DFT results

SevenNet-0 (machine-learned potential) run on ordered BaPdSi0.5Ge2.5 [Amm2], +3.6% shear strain between [010] and [100] finished: strain energy Es = 1.044 meV/atom, shear stress τ = 0.406 GPa
r2SCAN+rVV10 run on nickel silicide Ni2Si [Pmmn] finished: formation energy = -0.49 eV atom⁻¹ [expt.: Ni2Si (anti-PbCl2 type, low-temperature form, Pnma): formation enthalpy -132 kJ/mol (298 K)]
PET-OMAD-S (machine-learned potential) run on sodium telluride Na2Te5 [C2/m] (remark: doubtful: it relaxed to a cell whose proportions differ from the given one's by over 8%) finished: modulus of rigidity (Hill average) = 6.51 GPa, Hill-averaged Young's modulus = 17.79 GPa, Hill-averaged Poisson ratio = 0.366, vL (polycrystal) = 2.476 km/s, aggregate shear-wave velocity VS = 1.138 km/s, θD from elastic constants = 119.9 K
PBEsol0 run on hafnium sulfide HfS2 [Pca21] (remark: without LO-TO splitting) finished: highest phonon wavenumber at q = 0 (without LO–TO splitting) = 393 cm-1 [expt.: HfS2 (1T, P-3m1): highest zone-centre phonon 340.2 cm⁻¹ (300 K, Raman scattering)]
r2SCAN run on Ti4Co3Cu intermetallic [Pmmm], +3% shear strain between [100] and [010] (remark: doubtful; without LO-TO splitting) finished: highest phonon wavenumber at q = 0 (without LO–TO splitting) = 297 cm-1
r2SCAN run on strontium cadmium germanide SrCd2Ge2 [I4/mmm] finished: mean density of states in a window of roughly ±0.2 eV centred on EF = 0.355 states/eV per atom, direction-averaged Drude plasma frequency = 3.922 eV, in-plane Drude plasma frequency = 3.665 eV, ħω_p,c = 4.392 eV, orientationally averaged ρλ figure of merit = 20.28 10⁻¹⁶ Ω m², ab-plane ρ × λ = 26.16 10⁻¹⁶ Ω m²
LDA run on AlN [F-43m] finished: computed smallest valence-to-conduction band gap at the same k-point = 4.340 eV [expt.: AlN (F-43m): smallest direct gap 5.93 eV (film, spectroscopic ellipsometry)]
PBEsol run on Y2CuAg intermetallic [Amm2] finished: bulk elastic modulus = 72 GPa